{"formula": "La2YGa3N6", "sg": "C2", "xc": "PBEsol", "calculated band gap [eV]": 2.60}
{"formula": "Mn3FeSn2F12", "sg": "C2", "xc": "HSE06", "largest spin moment on one atom [μB]": 4.443}
{"formula": "TeAsCl", "sg": "P3m1", "xc": "r2SCAN+D3(BJ)", "electron effective mass [electron masses]": 0.20}
{"formula": "Ba4NiSbO8", "sg": "P2/m", "xc": "CAM-B3LYP", "calculated gap between filled and empty levels [eV]": 4.497, "largest spin moment on one atom [μB]": 1.061}
{"formula": "IrCo2Al", "sg": "P4/mmm", "case": "(110) surface, 7.4 Å film", "xc": "PBEsol", "spin polarisation near the Fermi level [%]": -14.40, "largest spin moment on one atom [μB]": 0.658}
{"formula": "YMn2PN(100) surface", "sg": "Cmcm", "case": "5.4 Å film", "xc": "PBEsol", "magnetic moment [μB per atom]": 0.59}
{"formula": "Si6CSn3Ge2", "sg": "C2", "xc": "r²SCAN", "density of states within about 0.4 eV of the Fermi level [states/eV per atom]": 0.064, "energy of mixing from Si6CGe5 and Si6CSn5 in the C2 structure [meV/atom]": 56.87}
{"formula": "MgZrAl", "case": "(10-10)-oriented slab, about 14 Å thick (on the ordered crystal's own axes), with Si for the outermost Al", "xc": "HSE06", "remark": "doubtful: the average over energy may be far from the value at the Fermi level itself, and can even change the other way", "density of states within about 0.2 eV of the Fermi level [states/eV per atom]": 0.436}
{"formula": "Sc3Pd2Zn7", "sg": "C2/m", "case": "Ni substituting for Pd, 1 in 6", "xc": "r²SCAN", "density of states within about 0.4 eV of the Fermi level [states/eV per atom]": 0.698}
{"formula": "AuGaTe2", "sg": "P1", "case": "substitutional iodine impurity at the tellurium site (site 1 of 4), 1 in 12", "xc": "rVV10", "remark": "doubtful", "substitution energy [eV]": -0.38}
{"formula": "NiAs-type IrSn", "case": "substitutional antimony impurity at the iridium site, 8.33% Sb", "xc": "LDA", "density of states within about 0.4 eV of the Fermi level [states/eV per atom]": 0.507}
{"formula": "SrZnGa2(001) surface", "sg": "Cmcm", "case": "10.1 Å film", "xc": "HSE06", "work function [eV]": 4.01}
{"formula": "wurtzite CdO", "xc": "LDA", "remark": "doubtful: it includes the strain energy of another functional's geometry", "formation energy [eV per atom]": -1.17, "experimental value": "CdO (Fm-3m): formation enthalpy -258.4 kJ/mol (298 K, Kubaschewski thermochemical tables)"}
{"formula": "TbAl2", "sg": "I41/amd", "xc": "PBEsol", "lattice constant a [Å]": 5.503, "lattice constant c [Å]": 7.784, "density [g/cm³]": 5.999, "mean distance to the nearest neighbour [Å]": 2.910, "mean distance from Tb to its 16 nearest neighbours [Å]": 3.262, "experimental value": "TbAl2 (Fd-3m): density 5.807 g/cm³ (X-ray density)"}
{"formula": "ZnBiInS4", "sg": "Imma", "case": "neutral zinc vacancy, 28-atom cell", "xc": "r²SCAN", "remark": "doubtful: the moment doesn't fit the electron count, so bands are partly filled on this k-mesh", "net spin moment of the cell [μB]": 1.043, "largest spin moment on one atom [μB]": 0.074}
{"formula": "Rh6Al2B", "sg": "Fm-3m", "case": "substitutional tin impurity at the aluminum site, 1 in 8", "xc": "MACE-MPA-0 (machine-learned potential)", "substitution energy [eV]": 0.48}
{"formula": "SrNi2Si", "sg": "Pmmn", "xc": "PBEsol", "density of states within about 0.4 eV of the Fermi level [states/eV per atom]": 0.481}
{"formula": "V2In", "sg": "I4/mmm", "case": "(100) surface, 4.7 Å film", "xc": "LDA", "density of states within about 0.2 eV of the Fermi level [states/eV per atom]": 0.946}
{"formula": "Rb(001) surface", "sg": "I4/mmm", "case": "21.3 Å film", "xc": "r²SCAN", "density of states within about 0.2 eV of the Fermi level [states/eV per atom]": 0.928}
{"formula": "zinc blende CdS", "case": "substitutional tungsten impurity at the cadmium site, 1 in 16", "xc": "PBEsol", "remark": "doubtful: the moment doesn't fit the electron count, so bands are partly filled on this k-mesh", "net spin moment of the cell [μB]": 0.962, "largest spin moment on one atom [μB]": 0.514}
{"formula": "Y8PtSe3S4", "sg": "R-3m", "case": "neutral yttrium vacancy (next to 3 S and 3 Se), 64-atom cell", "xc": "LDA", "density of states within about 0.4 eV of the Fermi level [states/eV per atom]": 0.448}
{"formula": "ZnTiO3(010) surface", "sg": "Cmc21", "case": "20.5 Å film", "xc": "HISS", "calculated band gap [eV]": 4.78, "experimental value": "bulk ZnTiO3 (R-3): band gap 3.1 eV"}
{"formula": "Pt4Se3SO16", "sg": "Imm2", "xc": "HSE06", "remark": "doubtful: the cell and its end members may not have kept one structure", "energy of mixing from PtSeO4 and PtSO4 in the Cmcm structure [meV/atom]": 1.611}
{"formula": "Sr4Ti3O10", "sg": "I4/mmm", "case": "substitutional yttrium impurity at the strontium site (9-fold site), 12.5% Y", "xc": "r²SCAN", "lattice constant a [Å]": 3.908, "lattice constant c [Å]": 27.92, "change in volume per atom [%]": -0.651}